## Zr2CoGe2 (space group C2/m), external pressure of 15 GPa
r²SCAN results
lattice constant a: 9.642 Å
lattice constant b: 3.858 Å
lattice constant c: 9.353 Å
density: 8.314 g/cm³
mean distance to the nearest neighbour: 2.443 Å
shortest distance from Co to its first shell of neighbours: 2.250 Å

## PbSn2Se3 (space group Immm), +0.75% biaxial strain in the (001) plane
r²SCAN results
lattice constant a: 4.321 Å
lattice constant b: 6.118 Å
lattice constant c: 12.81 Å
density: 6.681 g/cm³
mean distance to the nearest neighbour: 3.015 Å
shortest distance from Se to its first shell of neighbours: 3.000 Å

## KBi2NbSe6 (space group C2/m)
GGA-PBEsol results
lattice constant a: 15.97 Å
lattice constant b: 7.020 Å
lattice constant c: 10.99 Å
density: 5.851 g/cm³
mean distance to the nearest neighbour: 2.660 Å
β of the conventional cell: 109.4 °

## Co2HfGe2 (space group I4/mmm)
r²SCAN results
lattice constant a: 3.772 Å
lattice constant c: 9.926 Å
density: 10.38 g/cm³
mean distance to the nearest neighbour: 2.408 Å

## C4H5NO4S (space group P-1)
r2SCAN+D3(BJ) results
lattice constant a: 6.192 Å
lattice constant b: 7.392 Å
lattice constant c: 7.623 Å
density: 1.837 g/cm³
mean distance to the nearest neighbour: 1.205 Å
shortest distance from H to its first shell of neighbours: 1.050 Å
measured: a = 6.331, b = 7.472, c = 7.715 Å (150 K, X-ray diffraction, on the paper's own axes)

## AuCu6In (space group P-6m2)
r²SCAN results
lattice constant a: 5.367 Å
lattice constant c: 4.313 Å
density: 10.70 g/cm³
mean distance to the nearest neighbour: 2.585 Å

## CuAu-ordered In0.5Ga0.5P, (001)-plane biaxial strain: -2.4%
GGA-PBEsol results
lattice constant a: 3.893 Å
lattice constant c: 5.822 Å
density: 4.638 g/cm³
mean distance to the nearest neighbour: 2.396 Å
shortest distance from Ga to its first shell of neighbours: 2.358 Å
longest distance from Ga to its first shell of neighbours: 2.358 Å

## TaMoSi (space group P-62m)
r²SCAN results
lattice constant a: 6.918 Å
lattice constant c: 3.317 Å
density: 11.05 g/cm³
mean distance to the nearest neighbour: 2.558 Å

## CrRuIrGa (space group R3m)
r²SCAN results
lattice constant a: 4.240 Å
lattice constant c: 10.37 Å
density: 12.80 g/cm³
mean distance to the nearest neighbour: 2.591 Å
shortest distance from Ru to its first shell of neighbours: 2.591 Å
longest distance from Ru to its first shell of neighbours: 2.597 Å

## SrO2 (space group I4/mmm), at 12 GPa
HSE results
lattice constant a: 3.434 Å
lattice constant c: 6.392 Å
density: 5.269 g/cm³
mean distance to the nearest neighbour: 1.794 Å
shortest distance from O to its first shell of neighbours: 1.458 Å
longest distance from O to its first shell of neighbours: 1.458 Å
measured: SrO2 (CaC2 type, I4/mmm) at ambient pressure: a = 5.03 Å (larger face-centred tetragonal cell); SrO2 (I4/mmm) at ambient pressure: density = 4.78 g/cm³

## Sn3Bi2Se3Te3 (space group C2/m)
r²SCAN results
lattice constant a: 13.85 Å
lattice constant b: 6.100 Å
lattice constant c: 8.637 Å
density: 6.733 g/cm³
mean distance to the nearest neighbour: 2.984 Å
β of the conventional cell: 109.6 °

## C12H14N4O2 (space group P21/c), at 1.5 GPa
HSE06+D3 results
lattice constant a: 8.106 Å
lattice constant b: 8.102 Å
lattice constant c: 9.135 Å
density: 1.577 g/cm³
mean distance to the nearest neighbour: 1.149 Å
shortest distance from C to its first shell of neighbours: 1.077 Å
measured: C12H14N4O2 (P21/c): a = 8.165, b = 8.7 Å (288 K, X-ray diffraction, on the paper's own axes)

## C2H4N2S2 (space group P21/c), external pressure of 4 GPa
r2SCAN+D3(BJ) results
lattice constant a: 3.603 Å
density: 1.958 g/cm³
mean distance to the nearest neighbour: 1.179 Å
shortest distance from N to its first shell of neighbours: 1.034 Å
longest distance from N to its first shell of neighbours: 1.034 Å
change in volume: -16.06 %

## Zr4N3 (space group R3m)
r²SCAN results
lattice constant a: 3.237 Å
lattice constant c: 32.09 Å
density: 6.963 g/cm³
mean distance to the nearest neighbour: 2.273 Å
shortest distance from Zr to its first shell of neighbours: 2.245 Å
longest distance from Zr to its first shell of neighbours: 2.347 Å

## tetragonal BiFeO3
r2SCAN+rVV10 results
lattice constant a: 3.713 Å
lattice constant c: 4.694 Å
density: 8.026 g/cm³
mean distance to the nearest neighbour: 1.984 Å
shortest distance from Fe to its first shell of neighbours: 1.834 Å
longest distance from Fe to its first shell of neighbours: 1.971 Å
measured: BiFeO3 (R3c): density = 8.38 g/cm³ (bulk)

## ordered In0.75Ga0.25S (space group Cm), (100)-plane biaxial strain: +2%
r2SCAN+D3(BJ) results
lattice constant a: 16.02 Å
lattice constant b: 3.867 Å
lattice constant c: 6.728 Å
density: 4.368 g/cm³
mean distance to the nearest neighbour: 2.464 Å
shortest distance from In to its first shell of neighbours: 2.512 Å